First-principles data

When Ag2Al2SSe3 (space group C2) (+3.6% uniaxial strain along [100], other dimensions held) is calculated with GGA-PBEsol (remark: without LO-TO splitting), the maximum zone-center phonon frequency (no LO-TO splitting) is 381 1/cm.
We ran GGA-PBEsol on Ga2Ge2O7 (space group C2/m) (remark: without LO-TO splitting) and found that its maximum zone-center phonon frequency (no LO-TO splitting) is 1044 1/cm.
We ran PET-MAD-S 1.6 (machine-learned potential) on Hg3SnMg2Se3Te3 (space group No. 8) (keeping the Mg2ZnHg3Se3Te3 lattice) (remark: without LO-TO splitting) and found that its maximum zone-center phonon frequency (no LO-TO splitting) is 310 1/cm.
We ran r2SCAN meta-GGA on BiTlF6 (space group No. 166) (remark: doubtful: two programs disagree under PBEsol; without LO-TO splitting) and found that its maximum zone-center phonon frequency (no LO-TO splitting) is 541 1/cm.
We ran BEEF-vdW on Zn2RhY3 (space group No. 123) (remark: without LO-TO splitting) and found that its maximum zone-center phonon frequency (no LO-TO splitting) is 180 1/cm.
We ran r2SCAN meta-GGA on ordered Mg0.25Hg0.25Zn0.5Se (space group No. 115) ((001) in-plane biaxial strain of -4.5%) (remark: without LO-TO splitting) and found that its maximum zone-center phonon frequency (no LO-TO splitting) is 346 1/cm.
When 2H-CuAlO2 (space group P63/mmc) is calculated with MACE-MPA-0 (machine-learned potential) (remark: without LO-TO splitting), the maximum zone-center phonon frequency (no LO-TO splitting) is 757 1/cm. In experiments on CuAlO2 (rhombohedral delafossite, R-3m), the highest zone-centre phonon is 767.2 cm⁻¹ (Raman spectroscopy).
We ran HSE06 hybrid DFT on VAg3Te4 (space group No. 215) ((110) in-plane biaxial strain of -1%) (remark: without LO-TO splitting) and found that its maximum zone-center phonon frequency (no LO-TO splitting) is 270 1/cm.